Benchmark for Ba2BS6 (P21/c)

Volume
- calculated, r2SCAN+rVV10: 25.11 Å³/atom
- expt.: 25.32 Å³/atom (296 K, diffraction)